First-principles data

| Compound | Symmetry | System | Theory | Result | measured |
|---|---|---|---|---|---|
| NiTcF6 | P-31c, no. 163 | - | r2SCAN+U | V/N 12.0 A^3/atom | - |
| FeCrO3 | R-3, no. 148 | pair: Cr Fe | PET-OMATPES, in a cluster expansion on structures that the potential relaxed and DFT didn't | order–disorder temperature T_OD from a cluster expansion (CE) of ML-potential energies 438 K; temperature of complete disorder from a cluster expansion fitted to a machine-learned potential 456 K; antisite concentration at 1000 K from a cluster expansion fitted to a machine-learned potential 50 %; chemical ordering energy from a cluster expansion fitted to a machine-learning potential 10 meV atom⁻¹ | - |
| Cs4PdPb4Te | C2/m | - | r2SCAN+rVV10 | net magnetic moment μ 0.00 Bohr magnetons per atom | - |
| Rb2HgO2 | I4/mmm | - | r²SCAN | V/N 24.4 A^3/atom | volume 24.20 Å³/atom (diffraction) |
| K2CuMnCl6 | Cmc21, no. 36 | - | r2SCAN+U+rVV10 | mass density 2.93 g/cc; energy above the convex hull of competing phases 18 meV atom⁻¹; density of states at the Fermi level 0.04 per eV per atom | - |
| dolomite-type SrMg(CO3)2 | - | - | HSE | V/N 11.6 A^3/atom | - |
| PbFCl-type BiOBr | - | - | vdW-DF-cx | mass density 8.13 g/cc; energy above the convex hull of competing phases -98 meV atom⁻¹ | density 8.082 g/cm³ (tetragonal, 288 K) |
| Ca7Zr3Sb2O18 | P21/c, no. 14 | - | HSE | calculated minimum direct band gap 5.64 eV | - |